Calculated properties

cubic spinel ZnGa2O4, P = 1.5 GPa | r2SCAN | V/N: 10 Å³/atom
TiSi3C4 (space group Pmm2), +1% biaxial strain in the (001) plane | r2SCAN | a-axis length: 3.157 Å | lattice constant b: 6.384 Å | cell parameter along the c axis: 4.421 Å | mass per unit volume: 3.357 g/cm^3 | average distance from each atom to its closest neighbor: 1.910 Å | minimum first-shell distance around Ti: 2.014 Å
ordered Cd0.25Mg0.75S0.75Se0.25 (space group R3m, #160) | PBEsol | calculated minimum direct energy gap: 2.130 eV
ordered ZnS0.6Se0.4 (space group R-3m, #166) | AM05 | electronic density of states near the Fermi level (within about 0.2 eV): 0.194 states/eV per atom
SrAuGe3 (space group I4mm) | HISS | electronic density of states near the Fermi level (within about 0.2 eV): 0.173 states/eV per atom
Ru4CN2O (space group P2/m) | PBEsol | E_form: 0.5 eV atom⁻¹
BaZrO3 (space group I4/mcm, #140), +3% (001) biaxial strain | PBEsol | V/N: 15 Å³/atom [observed: unstrained BaZrO3 (Pm-3m): volume = 14.73 Å³/atom (diffraction)]
TaPd (space group P4/nmm, #129) | r2SCAN+SOC | electronic density of states near the Fermi level (within about 0.2 eV): 0.516 states/eV per atom | mean Fermi velocity ⟨v_F⟩: 4.623 10⁵ m/s